Crystal; Space group; System; Method; Remark; Result; expt.
Pd4Ni; C2/m; -; LDA; doubtful; magnetization M 0.4 μ_B/atom; -
Sr4NiPtCu2P4; Imm2, #44; under biaxial strain of -1% in the (001) plane; HSE06; -; "D(E) averaged from about 0.4 eV below to about 0.4 eV above EF 0.196 states/eV per atom; elastic strain energy 1.658 meV/atom; average in-plane stress (σxx + σyy)/2 (tensile > 0) -1.473 GPa"; -
PtNiCuAl3; Amm2, #38; -; BLYP; -; D(E) averaged from about 0.2 eV below to about 0.2 eV above EF 0.312 states/eV per atom; -
ReMoB2; Amm2, #38; -; HSE06; without LO-TO splitting; maximum zone-center phonon frequency (no LO-TO splitting) 721 cm-1; -
CuHg2TlTe4; Cm, #8; -; MACE-MPA-0 (machine-learned potential); -; bulk modulus 35 GPa; -
hexagonal close-packed Pb; -; hcp (A3) input geometry; PBEsol; -; "D(E) averaged from about 0.2 eV below to about 0.2 eV above EF 0.536 states/eV per atom; mean Fermi speed 11.92 10⁵ m/s; Voigt–Reuss–Hill shear modulus 13.49 GPa; aggregate Young's modulus Y (VRH) 37.01 GPa; polycrystalline Poisson's ratio ν (Hill average) 0.372; polycrystalline P-wave velocity 2.392 km/s"; Pb (Fm-3m): shear modulus 5.4 GPa, Young's modulus 16 GPa (thin rod), Poisson's ratio 0.441 (291 K), longitudinal speed of sound 1.96 km/s (298 K)
Fe2Pt3Ni; C2/m; -; PET-OMat-S (machine-learned potential); -; volume 14 A^3/atom; -
YNb2Al4; I4/mmm, #139; -; PBEsol; -; "D(E) averaged from about 0.2 eV below to about 0.2 eV above EF 0.557 states/eV per atom; Voigt–Reuss–Hill shear modulus 79.45 GPa; aggregate Young's modulus Y (VRH) 194.9 GPa; elastic stiffness coefficient c11 210.3 GPa; elastic stiffness coefficient c12 91.37 GPa; elastic stiffness coefficient c13 68.06 GPa"; -
ScGe2TaO8; I-4m2, #119; -; r2SCAN; -; harmonic mean of the directional hole effective masses 2.745 m₀; -
ZnAlSbSe; R3m, #160; -; HSE06; -; volume 26 A^3/atom; -
VCrB2; Amm2, #38; external pressure of 10 GPa; PBEsol+DMFT; -; theoretical band gap 0.0 eV; -
ZrTiNb2N4; Pmm2; -; PBEsol; -; heat of formation -1.6 eV per atom; -
La4Si3GeO14; Pm, #6; -; MACE-MPA-0 (machine-learned potential); -; lowest Γ-point phonon frequency excluding acoustic modes (imaginary reported as negative) 59.78 cm-1; -
Ca2Cu2SbAs; P-6m2; -; PBEsol; -; theoretical band gap 0.0 eV; -
ZrAgGa; P-6m2, #187; -; PBEsol; -; volume 18 A^3/atom; -
Cu3TaS3Te; R3m, #160; -; BEEF-vdW; -; me* 1.24 m₀; -
Cd5Hg3S8; P3m1, #156; -; Stillinger-Weber (force field); -; volume 25 A^3/atom; -
LiNaGeF6; P312, #149; -; PBEsol; -; theoretical band gap 6.2 eV; -
SrNi2Si; R-3m, #166; -; LDA; -; lowest Γ-point phonon frequency excluding acoustic modes (imaginary reported as negative) 85.06 cm-1; -
Mo7Cu; P4/mmm, #123; -; EAM (force field); -; volume 15 A^3/atom; -
TiMo7; Cmmm, #65; -; PET-OMAD-S (machine-learned potential); -; lowest Γ-point phonon frequency excluding acoustic modes (imaginary reported as negative) 171.9 cm-1; -
LiAg2Ga3O6; C2/m; -; PBEsol+D3(BJ); -; me* 0.42 m₀; -
Ta3S2; I4/mmm; -; vdW-DF-cx; -; heat of formation -0.8 eV per atom; -
Ba2ZrNbO6; Fm-3m, #225; external pressure of 6 GPa; r²SCAN+SOC; -; volume 14 A^3/atom; -
TiNiB4; Cmmm, #65; -; r2SCAN; -; theoretical band gap 0.0 eV; -
Ga2AlP3; I-4m2, #119; -; r2SCAN; -; theoretical band gap 1.9 eV; -
α-cristobalite GeO2; P41212; -; SevenNet-0 (machine-learned potential); -; volume 16 A^3/atom; GeO2 (P42/mnm): volume 9.21 Å³/atom (diffraction)
BeCuAuSiSe4; I-4, #82; -; PBEsol+U; -; harmonic mean of the directional hole effective masses 0.172 m₀; -
V4ZnAlN2; P-6m2, #187; -; rVV10; -; heat of formation -0.7 eV per atom; -
HfTeH2; R3m, #160; -; PET-OMAD-S (machine-learned potential); -; "elastic stiffness coefficient c44 58.47 GPa; polycrystalline Poisson's ratio ν (Hill average) 0.171; polycrystalline P-wave velocity 4.474 km/s; polycrystalline transverse sound velocity 2.818 km/s; Debye characteristic temperature from elastic data 390.2 K"; -
MgYCuGa; F-43m, #216; -; r2SCAN; -; "mass density 5.377 g cm⁻³; avg. NN distance rNN 2.913 Å; lattice parameter a 6.727 Å; average of the 8 shortest interatomic distances from the Cu site 2.913 Å"; -
layered LiMoO2; R-3m, #166; external pressure of 4 GPa; HSE06; without LO-TO splitting; maximum zone-center phonon frequency (no LO-TO splitting) 693 cm-1; -